DFT results

Crystal & Space group & Case & Method & Remark & Result & measured \\
\hline
Pb6C4SnGe & C2 & - & PBE & - & near-Fermi-level density of states (DOS, window half-width ≈ 0.4 eV) 0.242 states/eV per atom; excess enthalpy over a mechanical mixture of C2221 Pb$_3$C$_2$Ge and C2221 Pb$_3$C$_2$Sn 7.196 meV per atom & - \\
face-centered cubic Ru & - & - & PBE & - & V/N 14 Å^3/atom & Ru (P63/mmc): volume 13.55 Å³/atom (diffraction) \\
tetragonal scheelite BiO$_4$V & I4$_1$/a & neutral vacant Bi site, 24-site supercell, all Δμ = 0 relative to the elemental phases & LDA & doubtful: it includes the strain energy of another functional's geometry & ΔE$_f$ 8.5 eV & - \\
ordered In$_{0.5}$Ga$_{0.5}$Se & P3m1 & sheet, 2-layer & HSE06@PBE & - & computed smallest direct gap 1.716 eV & - \\
schiavinatoite (BNbO$_4$) & - & (1 1 0)-oriented surface, 6.7 Å thick layer & PBE0@PBE & - & CBM depth below vacuum 4.1 eV & - \\
Ga3AlAs4 & Pmm2 & Zn substituting for Al, 1 in 4 & PET-OMat-S (machine-learned potential) & - & substitution energy 0.7 eV & - \\
Li$_4$OS & P4/mmm & - & MACE-MPA-0 (machine-learned potential) & doubtful: the cell and its end members may not have kept one structure & excess enthalpy over a mechanical mixture of Fm$\bar{3}$m Li$_2$O and Fm$\bar{3}$m Li$_2$S 134.9 meV per atom & - \\
Ga6Te3SeS2 & - & neutral S vacancy in a sheet, 36-atom cell & HSE06 & doubtful & CBM depth below vacuum 4.6 eV & - \\